Within DFT-LDA, the cadmium mercury bromide CdHgBr₄ (P-4m2) (-0.75% biaxial strain in the (001) plane) is found to have a volume of 30 Å³/atom.

the molybdenum lead sulfide Mo₆PbS₈ (R-3) (+1.2% biaxial strain in the (0001) plane) was studied in GFN1-xTB (tight binding), where its volume equals 20 Å³/atom. Experiment gives unstrained Mo6PbS8 (R-3) a volume of 18.63 Å³/atom (diffraction).

Within r²SCAN, the niobium tungsten oxide Nb₃WO₈ (P2/m) is found to have a volume of 12 Å³/atom.

Within MACE-MPA-0 (machine-learned potential), Mg2TiSiO6 (R3) (+1% uniaxial strain along [0001]) is found to have a volume of 10 Å³/atom.

Within GGA-PBE, the tantalum vanadium nitride TaVN₂ (P-6m2) (-2.4% biaxial strain in the (10-10) plane) is found to have a volume of 10 Å³/atom.

the titanium niobium nitride TiNbN₂ (C2/m) (-1.6% uniaxial strain along [100]) was studied in DFT-LDA, where its volume equals 10 Å³/atom.

B₄N₃P (Cm) was studied in MACE-MPA-0 (machine-learned potential), where its volume equals 7 Å³/atom.

Ga3Al5As8 (P3m1) (P3m1 order with 38% unlike pairs) was studied in r²SCAN, where its volume equals 23 Å³/atom.

the lithium copper oxide Li₃Cu₅O₄ (C2) was studied in GGA-PBEsol, where its volume equals 12 Å³/atom.

the copper calcium aluminum arsenide CuCaAlAs₂ (Pmmm) was studied in PET-OMat-S (machine-learned potential), where its volume equals 26 Å³/atom.

Within DFT-LDA, Ge₂Sb₂Te₅ (R3m) is found to have a volume of 29 Å³/atom.

B20 CoGe (P2₁3) was studied in DFT-LDA, where its volume equals 12 Å³/atom.

the rubidium lithium rhodium bromide Rb₂LiRhBr₆ (P-3m1) was studied in PET-MAD-S 1.6 (machine-learned potential), where its volume equals 30 Å³/atom.

Within SCAN, Pb2HfTiO6 (Fm-3m) is found to have a volume of 13 Å³/atom.

Within PET-OMAD-S (machine-learned potential), zincite (ZnO) is found to have a volume of 12 Å³/atom. As measured, it has a volume of 11.90 Å³/atom (293 K, diffraction).

Within GGA-PBEsol, the Mg-Cu-Zn compound MgCuZn (Imma) (+0.8% biaxial strain in the (001) plane) is found to have a volume of 15 Å³/atom.